DFT results

| formula | symmetry | case | method | result | experiment |
|---|---|---|---|---|---|
| Ti6Si2C | P-62m, hexagonal | - | r²SCAN | volume per atom 14.1 Å^3/atom | - |
| Cu2Ta4O11 | C2/c | temperature: 300 | r²SCAN+U | largest principal value of the r2SCAN+U BTE lattice thermal conductivity tensor at 300 K 2.94 W/(m K); average lattice thermal conductivity of the isotopically pure crystal at 300 K (BTE, r2SCAN+U) 2.11 W/(m K); four-phonon scattering fraction for heat-carrying modes at 300 K from the Boltzmann transport equation with r2SCAN+U 17.4 %; thermal-conductivity-weighted median phonon mean free path Λ50 at 300 K (Boltzmann transport, r2SCAN with Hubbard U) 4.2 nm; BTE-calculated LTC along the a axis at 300 K using r2SCAN+U 1.89 W/(m K); κ_lat,b (300 K, BTE, r²SCAN+U) 1.55 W/(m K) | - |
| Ga3Al5O12 | Cm, monoclinic | - | HSE | computed energy gap 5.40 eV | - |
| SrLaCuS3 | Pnma, orthorhombic | - | HSE | computed energy gap 2.03 eV | SrLaCuS3 (alloy, Pnma): band gap 1.86 eV (diffuse reflectance) |
| LaSc2Te4 | Cmcm, orthorhombic | (130)-oriented surface | r²SCAN+rVV10 | surface formation energy 0.58 J/m^2 | - |
| KCuS2 | Cmcm, orthorhombic | - | r²SCAN | bulk modulus 21 GPa | - |
| Cd3Si6As8 | P4332, cubic | - | r²SCAN+rVV10 | bulk modulus 56 GPa | - |
| Sb2SiO5 | Cmc21 | - | r²SCANh | magnetic moment per atom 0.00 μ_B/atom | - |